{"formula": "monoclinic CdZn4Se3Te2", "sg": "Cm", "xc": "HSE06 hybrid DFT", "cell length a [Å]": 13.94, "unit-cell edge length b [Å]": 4.206, "lattice parameter c [Å]": 10.38, "ρ_calc [g cm⁻³]": 5.437, "mean NN distance [Å]": 2.532, "∠(a, c) of the conventional cell [deg]": 119.6}
{"formula": "monoclinic C4H10F4GeS2", "sg": "P2_1/c", "xc": "r²SCAN+D3(BJ)", "remark": "doubtful: two programs disagree under rVV10", "cell length a [Å]": 7.021, "expt.": "a = 7.115, b = 11.182 Å (single crystal, 120 K, single-crystal X-ray diffraction, on the paper's own axes)"}
{"formula": "orthorhombic BaSrMg2In6", "sg": "C222", "case": "-3% biaxial strain in the (001) plane", "xc": "r2SCAN meta-GGA", "cell length a [Å]": 6.536, "unit-cell edge length b [Å]": 12.27, "lattice parameter c [Å]": 6.884, "ρ_calc [g cm⁻³]": 5.788, "mean NN distance [Å]": 2.984, "shortest Ba nearest-neighbour distance [Å]": 3.552}
{"formula": "rhombohedral C4F6", "sg": "R-3m", "case": "at 1.5 GPa", "xc": "HSE06+D3", "cell length a [Å]": 7.402, "lattice parameter c [Å]": 7.808, "ρ_calc [g cm⁻³]": 2.179, "mean NN distance [Å]": 1.310, "shortest F nearest-neighbour distance [Å]": 1.340, "maximum first-shell F–neighbour separation r_max [Å]": 1.340}
{"formula": "Bi2Ir2O7", "sg": "Fd-3m", "case": "-1.6% uniaxial strain along [111]", "xc": "r2SCAN meta-GGA", "cell length a [Å]": 10.34, "ρ_calc [g cm⁻³]": 10.99, "mean NN distance [Å]": 2.072, "shortest Ir nearest-neighbour distance [Å]": 2.000, "maximum first-shell Ir–neighbour separation r_max [Å]": 2.023, "mean strain normal to the load axis [%]": 0.498, "expt.": "unstrained Bi2Ir2O7 (cubic pyrochlore, Fd-3m): a = 10.311 Å (single crystal, 90 K, single-crystal X-ray diffraction)"}
{"formula": "orthorhombic Ba3GeAlSn2", "sg": "Imm2", "case": "-1.5% uniaxial strain along [100]", "xc": "r2SCAN meta-GGA", "cell length a [Å]": 4.512, "unit-cell edge length b [Å]": 5.253, "lattice parameter c [Å]": 20.54, "ρ_calc [g cm⁻³]": 5.110, "mean NN distance [Å]": 3.042, "shortest Al nearest-neighbour distance [Å]": 2.505}
{"formula": "monoclinic Co3Ni8", "sg": "C2/m", "xc": "DFT (PBEsol)", "cell length a [Å]": 7.786, "unit-cell edge length b [Å]": 3.451, "lattice parameter c [Å]": 8.794, "ρ_calc [g cm⁻³]": 9.397, "mean NN distance [Å]": 2.433, "∠(a, c) of the conventional cell [deg]": 104.8}
{"formula": "trigonal ScInPbBr6", "sg": "P312", "xc": "DFT (PBEsol)", "cell length a [Å]": 7.333, "lattice parameter c [Å]": 6.727, "ρ_calc [g cm⁻³]": 4.487, "mean NN distance [Å]": 2.750}